Computed values

alpha-stannous oxide (under biaxial strain of -2% in the (001) plane) was studied in rVV10, where its volume equals 18.3 Å³/atom. Experimentally, unstrained SnO (P4/nmm) has a volume of 17.46 Å³/atom (diffraction).

Within PET-OMat-S (machine-learned potential), PtPd2NiGe4 [Pm] (-2.25% biaxial strain in the (001) plane) is found to have an energy relative to the unstrained cell of 8.621 meV/atom and a mean in-plane stress, positive in tension of -3.837 GPa.